DFT results

1. TiCo₆Ge₆ (101̄1) surface in P6/mmm, 3.8 Å thick layer: DFT-PBE ⟨d_NN⟩ 2.317 Å, vertical distance between the film's topmost and bottommost nuclei 4.065 Å, min. internuclear distance 2.226 Å
2. OsSe2 in Pa-3: DFT-PBE (remark: doubtful: it includes the strain energy of another functional's geometry) E_form -0.2 eV/atom; vs experiment: formation enthalpy -136 kJ/mol (powder, 298 K, torsion effusion decomposition pressures)
3. VW (010) surface in Cmmm, 11.0 Å thick layer: DFT (LDA) E_vac − E_F 5.0 eV
4. FeB-type HfSi (100) surface, 10.4 Å thick layer: DFT-PBE surface energy per unit area 2.4 J m-2
5. AlInGa₄P₄As₂ (010) surface in Cm, 11.9 Å thick layer: HSE06@PBE computed minimum vertical band gap 2.065 eV
6. SrCo₂As₂ (101) surface in I4/mmm, 3.7 Å thick layer: DFT-r2SCAN (remark: doubtful: it includes the strain energy of another functional's geometry) surface energy per unit area 1.0 J m-2
7. CrAu₃ in Pm3̄m: DFT-PBEsol E_form 0.1 eV/atom
8. rock-salt ScN in Fm-3m, (001) surface, 13.6 Å film: DFT-PBE E_vac − E_F 3.6 eV
9. Nb3TiO8 in Cmmm, (010) surface, 6.9 Å film: DFT-r2SCAN E_vac − E_F 4.0 eV
10. damiaoite (PtIn₂): DFT-PBEsol electronic DOS in a window of about ±0.2 eV centered on the Fermi energy 0.379 states/eV per atom, Fermi-surface average of v_F 11.38 10⁵ m/s
11. cubic WC: DFT-PBEsol V/N 10 Å³/atom; vs experiment: WC (P-6m2): volume 10.38 Å³/atom (300 K, diffraction)
12. LuPd₃ in Pm3̄m, neutral Pd-site vacancy (V_Pd), supercell size: 32 atoms: DFT-r2SCAN (remark: doubtful) electronic DOS in a window of about ±0.4 eV centered on the Fermi energy 0.413 states/eV per atom
13. Al₄As₂PSb in Cm: WC (remark: doubtful: it includes the strain energy of another functional's geometry) enthalpy of mixing ΔH_mix from the Cm end members Al₄As₃Sb and Al₄P₃Sb 5.449 meV/atom
14. Ti₂ZnSi in Pmmm: PET-MAD-S 1.6 (machine-learned potential) isotropic shear modulus μ (Hill approximation) 48.89 GPa, polycrystalline Young's modulus (Hill) 129.5 GPa, ν (Hill average) 0.324, aggregate compressional wave velocity V_P 5.946 km/s, v_t (polycrystal) 3.033 km/s, Debye characteristic temperature from elastic data 412.3 K
15. Pt₈Ge₃Si₅ in Pm, Ga substitutional on Ge (Ga_Ge) (next to 2 Ge and 6 Pt), on 1 of 6 sublattice sites: DFT-r2SCAN electronic DOS in a window of about ±0.4 eV centered on the Fermi energy 0.239 states/eV per atom
16. InSb in P3m1, Al substituting for In, 1 in 18: DFT-PBE ΔE_sub 0.0 eV